When cubic InAlO₃ (Pm-3m, no. 221) is calculated with PBEsol, the volume per atom is 9.9 Å^3/atom.
When monoclinic Fe₃Pt₂Ni₅ (C2/m, no. 12) is calculated with PBE, the volume per atom is 12.3 Å^3/atom.
We ran PET-OMat-S (machine-learned potential) on HfTiO4 (Pc) (+1.5% uniaxial strain along [001]) and found that its volume per atom is 11.1 Å^3/atom.
Measurements on Ge (Fd-3m) find a volume of 22.63 Å³/atom (diffraction). When α-Ge is calculated with PBE+D3(BJ), the volume per atom is 23.4 Å^3/atom.
In the lab, WO3 (P4/nmm) shows a volume of 13.83 Å³/atom (diffraction). We ran r2SCAN on tetragonal WO₃ (P4/nmm, no. 129) and found that its volume per atom is 14.0 Å^3/atom.
We ran PBE on GaAl2N3 (Cm) (+1.2% biaxial strain in the (001) plane) and found that its volume per atom is 11.2 Å^3/atom.
We ran PBEsol on rhombohedral Y₂NP (R-3m, no. 166) and found that its volume per atom is 17.8 Å^3/atom.
In the lab, unstrained InAs (F-43m) shows a volume of 27.79 Å³/atom (diffraction). When wurtzite InAs (P6₃mc, no. 186) ((11-20) biaxial strain, ε = -2.4%) is calculated with GFN1-xTB (tight binding), the volume per atom is 27.3 Å^3/atom.